HSE run on O4 Sb1 Sc1 (C2/m, monoclinic) finished: calculated E_gap = 4.71 eV
EAM (force field) run on Au1 Ni1 (P4/nmm, tetragonal), at 4 GPa finished: atomic volume = 13.7 Å^3/atom
r²SCAN run on C1 Mg1 O3 (P321, trigonal), +2% uniaxial strain along [0001] finished: softest optical mode frequency at q = 0 (negative if unstable) = 125.6 cm^-1, lattice thermal conductivity at 300 K, averaged over x, y and z = 9.279 W/(m K), κL (⊥ c, 300 K) = 9.870 W/(m K), c-axis lattice thermal conductivity at 300 K = 8.098 W/(m K), lattice thermal conductivity (κxx + κyy + κzz)/3 at 300 K with one isotope per element = 9.381 W/(m K) [expt.: unstrained C1 Mg1 O3 (R-3c): thermal conductivity = 7.32 W/(m K) (polycrystal, 99% dense, 308 K, steady state); unstrained C1 Mg1 O3 (magnesite, R-3c): thermal conductivity = 5.83 W/(m K) (polycrystal, 298 K)]
HSE06+D3(BJ) run on Pd1 S1 Sn1 Te3 (Cm, monoclinic) (remark: doubtful; without LO-TO splitting) finished: maximum zone-center phonon frequency (no LO-TO splitting) = 241 cm^-1
HSE run on In1 Li1 Pd1 Zr1 (F4̄3m, cubic), on the lattice of LiTiPdIn finished: calculated E_gap = 1.04 eV
MS2 run on Nb2 V1 (I4/mmm, tetragonal), on the lattice of VMo2 finished: N(E) within ~0.2 eV of EF = 1.405 states/eV per atom, mean Fermi speed = 4.369 10⁵ m/s
HSE run on LaAuTe (P4/nmm) finished: atomic volume = 29.1 Å^3/atom
PET-OMat-S (machine-learned potential) run on Fe1 Ru2 V5 (Cmmm, orthorhombic) finished: B0 = 215 GPa
DD-PBE0 run on Al1 Sb1, +0.75% biaxial strain in the (110) plane finished: calculated smallest valence-to-conduction band gap at the same k-point = 1.861 eV [expt.: unstrained Al1 Sb1 (F-43m): smallest direct gap = 2.22 eV]
HISS run on Ga2 In1 Mg2 Ru1 (C2/m, monoclinic) finished: atomic volume = 17.8 Å^3/atom
r²SCAN run on Zn5S2Se2Te (I-4m2) (remark: without LO-TO splitting) finished: maximum zone-center phonon frequency (no LO-TO splitting) = 305 cm^-1
rev-vdW-DF2 run on Ru1 Ti2 Zn1 (P4/mmm, tetragonal) finished: N(E) within ~0.2 eV of EF = 0.459 states/eV per atom, mean Fermi speed = 3.210 10⁵ m/s, G_VRH = 75.95 GPa, Young's modulus (Voigt–Reuss–Hill average) = 196.9 GPa, c11 = 288.7 GPa, c12 = 104.7 GPa
GGA-PBEsol run on Nb8Au (I4/mmm) finished: c33 = 273.1 GPa, c44 = 53.15 GPa, νH = 0.371, longitudinal wave velocity of the polycrystalline aggregate = 5.129 km/s, vt (polycrystal) = 2.319 km/s, θD^el = 300.1 K
optPBE-vdW run on Pb2 S3 Se1 Sn2 (R3̄m, rhombohedral), -4.5% uniaxial strain along [0001] finished: softest optical mode frequency at q = 0 (negative if unstable) = -40.52 cm^-1
r2SCAN+D4 run on MgHg3Te4 (R3m) (remark: doubtful: the gap is so narrow that the bands may be crossed or inverted) finished: calculated smallest valence-to-conduction band gap at the same k-point = 0.058 eV
r²SCAN run on In1 Rh1 Sn1 (Ima2, orthorhombic) finished: N(E) within ~0.4 eV of EF = 0.455 states/eV per atom, largest normal-mode wavenumber at the simulation cell's Brillouin-zone center = 221.6 cm^-1
M08-SO run on RbK2H2F (I4/mmm), +1.5% biaxial strain in the (001) plane, other dimensions held finished: calculated smallest valence-to-conduction band gap at the same k-point = 6.728 eV
r²SCAN run on Sc2NS (R3m) finished: N(E) within ~0.2 eV of EF = 0.452 states/eV per atom, mean Fermi speed = 3.449 10⁵ m/s, free-carrier plasma energy averaged over all directions = 3.346 eV, free-carrier plasma energy in the ab plane = 3.902 eV, c-axis unscreened plasma energy = 1.770 eV, ⟨ρλ⟩ (orientational average) = 16.52 10⁻¹⁶ Ω m²
LAK run on C1 Ge3 Si2 (I4̄m2, tetragonal), -1% biaxial strain in the (001) plane (remark: doubtful: so small a gap may close between the k-points) finished: calculated E_gap = 0.08 eV
PBEsol+U run on ilmenite MgTiO₃, +1% biaxial strain in the (11-20) plane finished: calculated smallest valence-to-conduction band gap at the same k-point = 4.052 eV [expt.: unstrained MgTiO3 (R-3): band gap = 3.7 eV (298 K)]
HSE run on Nb3VZn2C2 (P3m1) (remark: doubtful: it includes the strain energy of another functional's geometry) finished: ΔHf = -0.46 eV per atom
r²SCAN run on CsMgAs (P4/nmm) (remark: doubtful: two programs disagree under PBEsol) finished: c-axis lattice thermal conductivity at 300 K = 0.770 W/(m K)
TM run on Ni5 Se1 Zn1 (P4/mmm, tetragonal) finished: ΔHf = -0.13 eV per atom
GGA-PBEsol run on Pt2Mo-type VNi₂ (Immm, orthorhombic) (remark: without LO-TO splitting) finished: maximum zone-center phonon frequency (no LO-TO splitting) = 278 cm^-1
GGA-PBEsol run on Ag2 K1 Rb1 Se2 (P4mm, tetragonal) finished: atomic volume = 26.2 Å^3/atom
GGA-PBEsol run on In1 Rb1 S2 (I4/mcm, tetragonal) finished: c13 = 8.25 GPa, c33 = 92.42 GPa, c44 = 10.43 GPa, νH = 0.259, longitudinal wave velocity of the polycrystalline aggregate = 3.276 km/s, vt (polycrystal) = 1.869 km/s
HSE run on Cu1 Ni1 V6 (Pm3̄, cubic) finished: atomic volume = 12.5 Å^3/atom
HSE run on CuAu-I-type PtMn, -1.6% uniaxial strain along [001] finished: atomic volume = 15.2 Å^3/atom [expt.: unstrained PtMn (P4/mmm): volume = 13.79 Å³/atom (diffraction)]
r²SCAN run on Cd2 Ge1 Si1 Sr2 (P4mm, tetragonal) finished: ρ = 5.320 g/cm3, avg. NN distance rNN = 2.995 Å, lattice parameter a = 4.547 Å, length of lattice vector c = 7.560 Å, mean Cd-site bond distance (CN = 4) = 2.853 Å
r²SCAN run on GdNi4Sn (Cmmm) finished: atomic volume = 15.1 Å^3/atom
GGA-PBEsol run on Al3 As2 In1 Sb2 (R3m, rhombohedral) (remark: without LO-TO splitting) finished: maximum zone-center phonon frequency (no LO-TO splitting) = 355 cm^-1
PET-OMat-S (machine-learned potential) run on Cd2 S1 Se3 Te1 Zn3 (Cm, monoclinic) (remark: without LO-TO splitting) finished: maximum zone-center phonon frequency (no LO-TO splitting) = 274 cm^-1